Calculated properties

At the rigid-ion Morse (force field) level, tetragonal rutile SnO2 (rutile-type starting structure) shows a volume of 12.0 A^3/atom. Experiment gives it a volume of 11.92 Å³/atom (diffraction).
At the DFT (PBE) level, hexagonal Pt3Pd3GeSi2 (space group P-62m) shows a volume of 15.1 A^3/atom.
At the SevenNet-0 (machine-learned potential) level, Bi4PO4Cl (space group C2/m) shows a volume of 18.6 A^3/atom.
At the MACE-MPA-0 (machine-learned potential) level, tetragonal YSc2AlN4 (space group P4mm) shows a volume of 12.0 A^3/atom.
According to DFT (r2SCAN), Ni (space group Fm-3m) (started as fcc) has a volume of 10.5 A^3/atom. As measured, it has a volume of 10.94 Å³/atom (293 K, diffraction).
At the DFT (r2SCAN) level, ZrSi3C2Ge2 (space group P3m1) shows a volume of 15.2 A^3/atom.
According to MS2, zinc-blende ZnS (space group F-43m) ((111) in-plane biaxial strain of -1%) has a volume of 19.3 A^3/atom. Experiment gives unstrained ZnS (F-43m) a volume of 19.78 Å³/atom (diffraction).
At the DFT (PBE) level, IrPtAl2 (space group P4/mmm) (+3% biaxial strain in the (001) plane) shows a volume of 14.4 A^3/atom.
At the DFT (r2SCAN) level, GeHfO4 (space group P-421m) shows a volume of 10.9 A^3/atom. Measurements on GeHfO4 (I41/a) find a volume of 10.34 Å³/atom (diffraction).
At the MACE-MPA-0 (machine-learned potential) level, YCo3AlSi (space group P63/mmc) shows a volume of 14.1 A^3/atom.
According to AM05, orthorhombic Ba8Pb2AsP (space group Amm2) has a volume of 39.8 A^3/atom.
At the PET-MAD-S 1.6 (machine-learned potential) level, monoclinic Si5GeN8 (space group Pm) (under uniaxial strain of +2.4% in the [010] direction) shows a volume of 10.9 A^3/atom.
At the PET-OMat-S (machine-learned potential) level, monoclinic Ni4GeSi3 (space group Pm) shows a volume of 12.5 A^3/atom.
At the SevenNet-l3i5 (machine-learned potential) level, rhombohedral ZrTiN2 (space group R-3m) shows a volume of 11.0 A^3/atom.
At the DFT (PBE) level, tetragonal ScSn2 (space group I41/amd) shows a volume of 23.9 A^3/atom.
At the DFT (PBEsol) level, chalcopyrite ZnSnP2 (space group I-42d) (+1.6% biaxial strain in the (100) plane) shows a volume of 22.6 A^3/atom.
At the DFT (PBEsol) level, CaLaMn2O6 (space group Fm-3m) shows a volume of 10.9 A^3/atom.
According to AM05, Ag3Sb (space group P-6m2) (-2% biaxial strain in the (0001) plane) has a volume of 18.8 A^3/atom. In the lab, unstrained Ag3Sb (Pmm2) shows a volume of 18.69 Å³/atom (diffraction).
At the DFT (PBEsol) level, cubic Mg3NH3 (space group Pm-3m) shows a volume of 10.5 A^3/atom.
According to DFT (r2SCAN), cubic double perovskite Sr2MnMoO6 has a volume of 12.5 A^3/atom. When Sr2MnMoO6 (P21/c) is measured, the volume is 12.81 Å³/atom (diffraction).
At the DFT (PBE) level, monoclinic SnSi2Ge3 (space group Cm) shows a volume of 24.4 A^3/atom.
According to EAM (force field), orthorhombic WMo (space group Cmme) has a volume of 15.8 A^3/atom.
According to PET-OMat-S (machine-learned potential), hexagonal TiAl (space group P-6m2) ((0001) in-plane biaxial strain of +3%) has a volume of 17.3 A^3/atom.
According to DFT-LDA, trigonal MgHgZnTe3 (space group P3m1) has a volume of 30.6 A^3/atom.
At the SevenNet-0+D3(BJ) (machine-learned potential) level, monoclinic GaScO3 (space group Cm) shows a volume of 11.4 A^3/atom.
At the DFT (PBEsol) level, orthorhombic AlTaO4 (space group Pnc2) shows a volume of 10.1 A^3/atom. As measured, AlTaO4 (C2/m) has a volume of 11.73 Å³/atom (diffraction).
At the PW91 level, orthorhombic Sn2HfTiO6 (space group Amm2) shows a volume of 13.9 A^3/atom.
At the PBE+D3 level, fluorite CdF2 (space group Fm-3m) (+1.6% biaxial strain in the (111) plane) shows a volume of 13.8 A^3/atom. Experiment gives unstrained CdF2 (Fm-3m) a volume of 13.03 Å³/atom (diffraction).
At the DFT (r2SCAN) level, orthorhombic PdNi6CuIn4 (space group Pmm2) shows a volume of 15.9 A^3/atom.
At the MACE-MPA-0 (machine-learned potential) level, rhombohedral SrCu4As2 (space group R-3m) shows a volume of 17.3 A^3/atom. As measured, it has a volume of 17.08 Å³/atom (diffraction).
According to DFT (r2SCAN), orthorhombic NbMo3 (space group Cmmm) has a volume of 16.2 A^3/atom.
According to PET-MAD-S 1.6 (machine-learned potential), In2GaSb3N6 (space group Cm) has a volume of 18.0 A^3/atom.